Simulation summary

Within GGA-PBE, Lu2Mn17C3 (R-3m) is found to have a largest on-site spin moment of 1.730 μB.
MnNaKF4 (P4/mmm, #123) was studied in PBE+U, where its largest on-site spin moment equals 4.650 μB.
CoKF3 (P4/mmm, #123) (at a pressure of 6 GPa) was studied in HSE03, where its largest on-site spin moment equals 2.762 μB. Measurements on CoKF3 (P4/mmm) at ambient pressure find an ordered moment of 3.33 μB (powder, for Co, neutron diffraction).
MnCdO2 (C2/m, #12) was studied in LDA+U, where its largest on-site spin moment equals 4.452 μB.
Within GGA-PBEsol, Heusler Pd2MnSb is found to have a largest on-site spin moment of 3.905 μB. As measured, it has an ordered moment of 4.4 μB (for Mn, magnetic and neutron diffraction study).
Within LDA+U, rhombohedral FeBiO3 (R3c, #161) (at a pressure of 10 GPa) is found to have a largest on-site spin moment of 4.213 μB. In experiments on FeBiO3 (R3c) at ambient pressure, the ordered moment is 3.8 μB (for Fe, approximate).
Within HSE06 hybrid DFT, VMoSSe3 (P3m1) (on the lattice of WMoSSe3) (remark: doubtful) is found to have a largest on-site spin moment of 1.256 μB.
Sr3CaCr4O12 (Pm) was studied in PBE+U, where its largest on-site spin moment equals 2.060 μB.
Within GGA-PBE, CdMnSe2 (P-3m1) (remark: not the ground state) is found to have a largest on-site spin moment of 4.303 μB.
ReO3-type FeF3 (Pm-3m, #221) was studied in HSEsol, where its largest on-site spin moment equals 4.422 μB. In experiments on FeF3 (pyrochlore, Fd-3m), the ordered moment is 3.32 μB (for Fe, neutron diffraction).
Within GGA-PBE, La2FeAlO6 (R-3) (+1% biaxial strain in the (0001) plane) is found to have a largest on-site spin moment of 4.127 μB.
Mo3VTe8 (P-6m2) (+1.5% biaxial strain in the (0001) plane) was studied in DFT-LDA, where its largest on-site spin moment equals 0.880 μB.
NbHf4CrN6 (P-3m1, #164) (uniaxially strained by +2.4% along [0001]) was studied in HSEsol, where its largest on-site spin moment equals 2.462 μB.
Co2GeWO7 (Cm, #8) (lattice parameters set to Co2SnWO7 values) was studied in GGA-PBEsol, where its largest on-site spin moment equals 2.504 μB.
EuCo3Ag2 (P6/mmm) was studied in GGA-PBE, where its largest on-site spin moment equals 6.502 μB.
Within DFT-LDA, Mn2Na2AsSb (P4mm, #99) ((001)-plane biaxial strain: -0.75%) is found to have a largest on-site spin moment of 3.862 μB.